r²SCAN run on monoclinic Hf5C4O in No. 12 finished: cell volume per atom = 12 A^3/atom
r2SCAN+rVV10 run on monoclinic Ba6Pt3Bi in No. 11 finished: cell volume per atom = 38 A^3/atom
r²SCAN run on tetragonal NdAsO4 in No. 88 finished: cell volume per atom = 13 A^3/atom
r²SCAN run on cubic NdCu4Ag in No. 216 finished: cell volume per atom = 15 A^3/atom
r²SCAN run on Zn2ScSbO6 in R3 finished: cell volume per atom = 11 A^3/atom
r²SCAN run on monoclinic Cu2CdGeTe3S in No. 8 finished: cell volume per atom = 26 A^3/atom
HSE06 run on triclinic Ca4TiN4 in No. 2 finished: cell volume per atom = 16 A^3/atom; vs measured: volume 15.77 Å³/atom (diffraction)
r²SCAN run on Heusler Co2NbAl finished: cell volume per atom = 13 A^3/atom
HSE06 run on fergusonite-type NdTaO4 finished: cell volume per atom = 13 A^3/atom; vs measured: volume 13.06 Å³/atom (diffraction)
r²SCAN run on L21 Pd2MnIn finished: cell volume per atom = 16 A^3/atom
r²SCAN run on cubic Ca3Pd6Ga2 in No. 229 finished: cell volume per atom = 20 A^3/atom
r²SCAN run on SrRh4Sb2 in P42/mnm finished: cell volume per atom = 19 A^3/atom
r²SCAN run on breathing pyrochlore CuGaCr4S8 finished: cell volume per atom = 18 A^3/atom
r²SCAN run on MgTa2O6 in P42/mnm finished: cell volume per atom = 11 A^3/atom; vs measured: volume 11.38 Å³/atom (diffraction)
r²SCAN run on Mg2HfIn3 in P4/mmm finished: cell volume per atom = 22 A^3/atom
r2SCAN+rVV10 run on antifluorite Be2C finished: cell volume per atom = 7 A^3/atom; vs measured: volume 6.77 Å³/atom (diffraction)
r2SCAN+rVV10 run on rhombohedral InSbO3 in No. 148 finished: cell volume per atom = 17 A^3/atom
r²SCAN run on orthorhombic Cr3Ir5 in No. 38 finished: cell volume per atom = 14 A^3/atom
r2SCAN+rVV10 run on triclinic LaB2O4Cl in No. 2 finished: cell volume per atom = 13 A^3/atom; vs measured: volume 13.53 Å³/atom (diffraction)
r²SCAN run on monoclinic La2CuS4 in No. 14 finished: cell volume per atom = 22 A^3/atom; vs measured: volume 21.90 Å³/atom (diffraction)
r²SCAN run on rhombohedral Sn16PoS31 in No. 160 finished: cell volume per atom = 24 A^3/atom
r²SCAN run on monoclinic Sc5Ru in No. 12 finished: cell volume per atom = 22 A^3/atom
r²SCAN run on tetragonal Ca5Rh2Hg in No. 140 finished: cell volume per atom = 27 A^3/atom
r²SCAN run on cubic Zr4Zn2O in No. 227 finished: cell volume per atom = 17 A^3/atom
r²SCAN run on cubic ordered Mg0.5Zn0.5Ag in No. 225 finished: cell volume per atom = 17 A^3/atom; vs measured: volume 16.78 Å³/atom (diffraction)
HSE06 run on rhombohedral FeAlO3 in No. 148 finished: cell volume per atom = 9 A^3/atom; vs measured: FeAlO3 (Pna21): volume 9.82 Å³/atom (30 K, diffraction)
PBEsol run on SrRu2As2 in I4/mmm finished: cell volume per atom = 19 A^3/atom
r²SCAN run on Ta2Cr2C3 in C2/m finished: cell volume per atom = 11 A^3/atom
LDA run on AlTa11N12 in R32 finished: cell volume per atom = 10 A^3/atom
r2SCAN+rVV10 run on tetragonal BaGa4 in No. 139 finished: cell volume per atom = 22 A^3/atom; vs measured: volume 22.48 Å³/atom (diffraction)
r²SCAN run on cubic Ta2NbRe in No. 225 finished: cell volume per atom = 17 A^3/atom
r²SCAN run on ThNi5 in P6/mmm finished: cell volume per atom = 14 A^3/atom; vs measured: volume 13.96 Å³/atom (diffraction)